| crystal | space group | case | method | result | measured |
|---|---|---|---|---|---|
| CaLa2SnO6 | R-3 | - | r²SCAN | calculated widest DOS gap near the Fermi level EF 4.789 eV; calculated HOMO-LUMO gap 4.789 eV | - |
| InAl4P3Sb2 | R3m | - | r²SCAN | calculated widest DOS gap near the Fermi level EF 0.861 eV; calculated HOMO-LUMO gap 0.861 eV | - |
| NaCdSbS3 | C2/c | neutral S vacancy (4-fold site), 24-atom cell | optB88-vdW | calculated widest DOS gap near the Fermi level EF 0.917 eV; calculated HOMO-LUMO gap 0.917 eV | - |
| K2TeSe3 | P21/c | Se-site Sb (site 3 of 3), on 1 of 12 sublattice sites | r2SCAN+D3(BJ) | calculated widest DOS gap near the Fermi level EF 1.131 eV; calculated HOMO-LUMO gap 0.000 eV | - |
| beta-strontium orthosilicate | P21/c | - | r2SCAN+D3(BJ) | calculated widest DOS gap near the Fermi level EF 5.401 eV; calculated HOMO-LUMO gap 5.401 eV | - |
| Cd4Zn2S3Te3 | P3m1 | neutral O interstitial, 36-atom cell | N12-SX | calculated widest DOS gap near the Fermi level EF 1.434 eV; calculated HOMO-LUMO gap 1.434 eV | - |
| Cd2OS | Cmc21 | neutral S monovacancy, periodic cell with 32 atoms | DD-RSH-CAM | calculated widest DOS gap near the Fermi level EF 1.992 eV; calculated HOMO-LUMO gap 1.992 eV | - |
| Cd2GeAs4 | Pnma | Cd-site Mn, on 1 of 8 sublattice sites | r2SCANh | calculated widest DOS gap near the Fermi level EF 0.752 eV; calculated HOMO-LUMO gap 0.752 eV; net spin magnetic moment per cell 5 μB; largest atomic spin magnetic moment 4.403 μB | - |
| ZnO (zinc oxide) | P3m1 | - | HSE06 | calculated widest DOS gap near the Fermi level EF 2.485 eV; calculated HOMO-LUMO gap 2.485 eV | ZnO (wurtzite, P63mc): band gap 3.37 eV |
| demicheleite-(Cl) (bismuth sulfochloride) | - | - | rev-vdW-DF2 | calculated widest DOS gap near the Fermi level EF 1.760 eV; calculated HOMO-LUMO gap 1.760 eV | band gap 1.9 eV (powder) |
| MgCd2SeTe2 | C2 | neutral Li interstitial defect, periodic cell with 24 atoms | MS0 | calculated widest DOS gap near the Fermi level EF 0.729 eV; calculated HOMO-LUMO gap 0.000 eV | - |
| Sc2In2GaN5 | R-3m | neutral Ga-on-Sc antisite defect, periodic cell with 30 atoms | HSE06 | calculated widest DOS gap near the Fermi level EF 2.701 eV; calculated HOMO-LUMO gap 2.701 eV | - |